DFT results

[HSE06+D3] Na2SiOS2 (Cmc21): theoretical lowest direct bandgap = 5.06 eV, theoretical density = 2.25 g/cm^3, formation energy with respect to competing phases = 31 meV atom⁻¹
[r²SCAN] AgInSeS(011) surface (I2_12_12_1, orthorhombic): surface energy σ = 0.37 J m⁻²
[r2SCAN+rVV10] 2H-MoSe2: shear modulus of elasticity = 35 GPa, tensile modulus = 85 GPa
[HSE] Ag2CdGeTe4 (I-4, tetragonal): smallest vertical energy difference, up to 5 eV, between the electron band and the next band near the conduction band edge in HSE06 = 1.65 eV
[r²SCAN] IrCuB (Fdd2, orthorhombic): volume per atom = 11.7 Å3/atom [measured: volume = 11.74 Å³/atom (diffraction)]
[r²SCAN] Rb2NaMnF6 (I4/mmm, tetragonal): incompressibility = 47 GPa
[r2SCAN0] AgSbSiO5 (Pnna): static dielectric constant κ = 11.4
[r²SCAN] HfTa3C4 (Pm-3m): ω_p,mid/ω_p,max (principal values) = 1, solar absorptivity of a planar surface = 36 %, visible light transmittance of a film 10 nm thick = 55 %, plasmonic FOM (−Re ε/Im ε) at 633 nm = 0.91, reflectance (633 nm) = 61 %, difference in reflectivity between polarization directions at a wavelength of 633 nm = 0 points
[r2SCAN, from the optical spectrum] NbCoB2 (Pnma, orthorhombic): Drude plasma frequency = 2.85 eV
[r²SCAN] Ta2MoOs (Fm-3m): theoretical density = 16.61 g/cm^3, formation energy with respect to competing phases = -85 meV atom⁻¹, cohesive energy E_c = 7.82 eV atom⁻¹, DOS at E_F = 0.25 per eV per atom
[HSE] Ba4GeAs4 (P-43n, cubic): theoretical E_gap = 1.47 eV
[Boltzmann equation in the hybrid HSE06] Ag2Cr2O7 (P-1, triclinic) (remark: relaxed again to an a axis 26% longer than its try's): mean ratio of phonon linewidth to phonon frequency at 300 K from the Boltzmann equation with HSE06 force constants = 30.82 %
[Boltzmann equation in the hybrid HSE06] chalcopyrite CuInTe2, temperature: 300: average κ_L at 300 K (HSE06, BTE) = 6.87 W/(m·K), phonon thermal conductivity κ_ph at 300 K in the direction of poorest heat conduction, calculated with HSE06 = 6.80 W/(m·K), anisotropy factor κ_lat(max)/κ_lat(min) at T = 300 K from the BTE with the HSE06 hybrid functional = 1.03, mean ratio of phonon linewidth to phonon frequency at 300 K from the Boltzmann equation with HSE06 force constants = 1.41 %, relative weight of the Wigner coherence term in κ_lat at 300 K (BTE with the HSE06 hybrid functional) = 1.66 % [measured: thermal conductivity = 4.9 W/(m K) (chalcopyrite, 300 K)]
[HSE] GeS2 (I-42d): theoretical E_gap = 3.70 eV [measured: GeS2 (phase not stated): band gap = 3.4 eV]
[HSE06+D3] wurtzite GaBi (P63mc): theoretical E_gap = 0.00 eV
[r²SCAN] Sr2SiS4 (P21): theoretical density = 3.18 g/cm^3, formation energy with respect to competing phases = -61 meV atom⁻¹, cohesive energy E_c = 4.69 eV atom⁻¹ [measured: Sr2SiS4 (monoclinic, P21/m): density = 3.18 g/cm³ (direct density measurement)]